KInCl4 (I41/a) | r2SCAN meta-GGA | volume: 30.2 Å³ per atom
HfTiO4 (I-4m2) | r2SCAN meta-GGA | volume: 12.7 Å³ per atom
FeNbAs (F4̄3m, No. 216) | r2SCAN meta-GGA | volume: 15.1 Å³ per atom
SrBaB₄C₄ (I422, No. 97) | r2SCAN meta-GGA | volume: 12.7 Å³ per atom
IrHf₂Si (Amm2, No. 38) | rev-vdW-DF2 | volume: 17.9 Å³ per atom
YLiCs₂Cl₆ (P3̄m1, No. 164) | r²SCAN+rVV10 | volume: 29.0 Å³ per atom [experiment: YLiCs2Cl6 (Fm-3m): volume = 28.82 Å³/atom (diffraction)]
GeSi3O8 (C2) | r2SCAN meta-GGA | volume: 14.3 Å³ per atom
GaPtTi (P6₃/mmc, No. 194) | r2SCAN meta-GGA | volume: 15.3 Å³ per atom
NaH (P6₃/mmc, No. 194) | r2SCAN meta-GGA | volume: 16.3 Å³ per atom [experiment: NaH (Fm-3m): volume = 14.53 Å³/atom (diffraction)]
TiPN₃ (Amm2, No. 38), NSP calculation | r2SCAN meta-GGA | volume: 12.7 Å³ per atom
NaAlS2 (R-3m) | r2SCAN meta-GGA | volume: 17.9 Å³ per atom
LiSi (Cmcm, No. 63) | r2SCAN meta-GGA | volume: 17.4 Å³ per atom [experiment: LiSi (I41/a): volume = 15.70 Å³/atom (293 K, diffraction)]
Ca2MgCd (P4/mmm) | r2SCAN meta-GGA | volume: 29.5 Å³ per atom
α-CrO₂H (R3m, No. 160) | r²SCAN+rVV10 | volume: 8.6 Å³ per atom [experiment: volume = 8.56 Å³/atom (300 K, diffraction)]
Cs₃SbSe₄ (Cmc2₁, No. 36) | r²SCAN+rVV10 | volume: 40.0 Å³ per atom
hexagonal TaSi₂ | r2SCAN meta-GGA | volume: 14.4 Å³ per atom [experiment: volume = 14.47 Å³/atom (diffraction)]
TiAlRbO₄ (C2, No. 5) | r2SCAN meta-GGA | volume: 18.6 Å³ per atom
Al₄GaNi₂Sc (I4/mmm, No. 139) | r2SCAN meta-GGA | volume: 14.5 Å³ per atom
AgTh₂Sb₃ (P4̄m2, No. 115) | DFT (PBEsol) | volume: 27.6 Å³ per atom
Rb2Sn2O3 (R-3m) | HSE06 hybrid DFT | volume: 23.7 Å³ per atom [experiment: volume = 23.07 Å³/atom (diffraction)]
SiCl2 (Pnma) | r²SCAN+rVV10 | volume: 28.2 Å³ per atom [experiment: SiCl2 (C2/c): volume = 30.35 Å³/atom (293 K, diffraction)]
HgLi₂Br₄ (Pc, No. 7) | DFT (PBEsol) | volume: 28.5 Å³ per atom
InZnNaTe₃ (P2₁, No. 4) | r2SCAN meta-GGA | volume: 35.0 Å³ per atom
Be₂AuHf₂ (P4/mbm, No. 127) | r2SCAN meta-GGA | volume: 15.1 Å³ per atom
ZnGeTeO6 (P312) | DFT (PBE) | volume: 11.3 Å³ per atom
BiLiSb (F4̄3m, No. 216) | DFT-LDA | volume: 24.3 Å³ per atom
ThCaH₄ (P4/mmm, No. 123) | r2SCAN meta-GGA | volume: 13.3 Å³ per atom
MoBTe₃ (P3̄m1, No. 164) | r²SCAN+D4 | volume: 23.9 Å³ per atom
MoAl5 (R-3c) | r2SCAN meta-GGA | volume: 15.2 Å³ per atom [experiment: volume = 15.47 Å³/atom (diffraction)]
SnPbCa (Cmcm, No. 63) | r2SCAN meta-GGA | volume: 29.2 Å³ per atom
Th₂BaP₃ (P3̄m1, No. 164) | r²SCAN+rVV10 | volume: 28.0 Å³ per atom
GaZnCu₂ (Fm3̄m, No. 225) | DFT (PBEsol) | volume: 12.6 Å³ per atom